S4 Sn1 Ta1 [P2/m, #10] / PBEsol / computed band gap 0.00 eV
Al1 Co1 [R$\bar{3}$m, #166], (10$\bar{1}$0)-oriented surface, slab thickness = 5.4 Å / PBE (remark: doubtful: it includes the strain energy of another functional's geometry) / surface energy 1.91 J/m2
Ir1 O4 Ti1 [Cmmm, #65] / revPBE / computed band gap 0.00 eV
Cu1 Sn1, (10$\bar{1}$0)-cut slab, thickness t ≈ 7 Å / AM05 (remark: doubtful) / density of states within about 0.2 eV of the Fermi level 0.478 states/eV per atom
B2 CaTl, neutral H interstitial (H$_\text{i}$), supercell size: 32 atoms, chemical potential limit: Tl-rich / MACE-MPA-0 (machine-learned potential) / defect formation energy 0.29 eV
Si1 V1 [Amm2, #38], (010)-oriented surface, slab thickness = 10.5 Å / PBEsol / computed band gap 0.00 eV
Cd4 S2 Se1 Te1 [I$\bar{4}$2m, #121], I substitutional on Te (I$_\text{Te}$), 1 out of 4 / PBE / computed widest gap near the Fermi level 0.616 eV / computed gap between filled and empty levels 0.000 eV
In4 S1 Se1 Te2 [Cm, #8] / r2SCAN+D3(BJ) / lattice constant a 17.37 Å / lattice constant b 4.141 Å / lattice constant c 7.169 Å / density 5.368 g/cm³ / mean distance to the nearest neighbour 2.699 Å / β of the conventional cell 97.87 °
Al1 Ga2 N3 [P3m1, #156], (11$\bar{2}$0)-oriented surface, slab thickness = 6.4 Å / RPBE / ionization energy 5.59 eV
HfO2 [Pbca], (001) surface, 15.1 Å film / HSE06@PBE / computed band gap 5.09 eV; vs measured: bulk HfO2 (amorphous): band gap = 5.7 eV (electron energy loss spectroscopy)
Hg2 Rb1 [Imma, #74], (100)-oriented surface, slab thickness = 5.3 Å / r²SCAN / density of states within about 0.2 eV of the Fermi level 0.556 states/eV per atom
O3-LiCoO2(11-20) surface, film 5.7 angstroms in thickness / PBE / work function 4.40 eV; vs measured: LiCoO2 (R-3m): work function = 4.36 eV (p-type)
Si1 Ti1 [Cmmm, #65], (100)-oriented surface, slab thickness = 5.4 Å / PBEsol / surface energy 1.80 J/m2
Al1 Ga1 P2 [P3m1, #156], neutral antisite P on the Al sublattice (P$_\text{Al}$), pure-element reservoirs, 36-atom supercell / MACE-MPA-0 (machine-learned potential) / defect formation energy 2.54 eV
Al2 As2 In1 Sb1 [Imm2, #44], (010)-oriented surface, slab thickness = 6.4 Å / r2SCAN+D3(BJ) (remark: doubtful) / work function 4.93 eV
Hf2 S6 Zr1 [R$\bar{3}$, #148], 2D sheet, layer count 1 / r2SCAN+rVV10 / electron affinity 5.20 eV
Mg2Zn3Te5 [Cm], Ag substituting for Zn (site 3 of 3), 1 in 9 / PBEsol / lattice constant a 7.586 Å / lattice constant b 4.379 Å / lattice constant c 18.29 Å / mean distance from the doped site to its 4 nearest neighbours 2.729 Å / change in volume per atom 0.440 %
Ge2 Si5 [P1, #1], neutral vacant Si site (Va$_\text{Si}$) (site 1 of 10), supercell size: 28 atoms, chemical potential limit: Si-rich / PET-OMat-S (machine-learned potential) / defect formation energy 3.05 eV
Bi1 Ir2 Nb1 S8, neutral vacant Ir site (Va$_\text{Ir}$) (site 2 of 2) in a sheet, calculated in a cell of 36 atoms / LDA (remark: doubtful: the moment doesn't fit the electron count, so bands are partly filled on this k-mesh) / net spin moment of the cell 0.651 μB / largest spin moment on one atom 0.151 μB
CsCl-type AlRh / PBE (remark: doubtful) / density of states within about 0.4 eV of the Fermi level 0.306 states/eV per atom
Ru4AsP [P4mm] / PBEsol / density of states within about 0.4 eV of the Fermi level 1.029 states/eV per atom
O3-NaRhO$_{2}$ [R$\bar{3}$m, #166] / PBEsol / volume 10.7 Å³/atom; vs measured: volume = 10.75 Å³/atom (diffraction)
B4 Fe3 Ni1 [Pm, #6] / PBEsol / volume 7.7 Å³/atom
S2 Sn1 [Fdd2, #43] / r²SCAN / hole mass (harmonic mean over directions) 0.682 m_e
GeO [P4/nmm], sheet, 5 layers / HSE06@PBE / electron affinity 3.59 eV
C2 Si1 Ti1 [P3m1, #156], (11$\bar{2}$0)-oriented surface, slab thickness = 6.4 Å / r²SCAN / ionization energy 4.41 eV
Li2 Nb1 O6 Ta1 [R$\bar{3}$, #148], (11$\bar{2}$0)-oriented surface, slab thickness = 5.2 Å / r2SCAN+D3(BJ)-ATM / electron affinity 3.35 eV
As1 Pt1 [P6$_{3}$/mmc, #194] / LDA+SOC / density of states within about 0.4 eV of the Fermi level 0.514 states/eV per atom
Pb1 Se1, (110)-cut slab, approximately 13 Å thick, with Sn on the outermost Pb sites / LDA / electron affinity 4.49 eV
In1 Sb1, (110)-cut slab, approximately 14 Å thick, with As on the outermost Sb sites / HSE06 / electron affinity 3.86 eV
As3 P1 Ta2 [C2/m, #12] / LDA (remark: doubtful: it includes the strain energy of another functional's geometry) / energy of formation -0.56 eV/atom
Al3 As1 Ga3 P5 [Cm, #8] / r²SCAN / energy of formation -0.62 eV/atom